Formula	Space group	System	experiment	Theory	Result
Mo2S3Se	Cm	sheet, 1 layer	Mo2S3Se (alloy, P63/mmc): optical gap 1.79 eV (1 layer, photoluminescence)	LDA	calculated band gap 1.69 eV
Sn₂PtSSe₅	P3m1	As_S center, 1 in 4	-	rev-vdW-DF2	lattice constant a 3.822 Å; lattice constant c 16.88 Å; mean distance from the doped site to its 3 nearest neighbours 2.542 Å; change in volume per atom -0.406 %
(001) LaNiBN surface	P4/nmm	22.1 Å film	-	vdW-DF2	density of states within about 0.2 eV of the Fermi level 0.490 states/eV per atom
In5PAs4	I-4m2	(100) surface, 4.3 Å film	-	PBE	mean distance to the nearest neighbour 2.596 Å; distance between the film's outermost nuclei 2.925 Å; shortest distance between two atoms 2.511 Å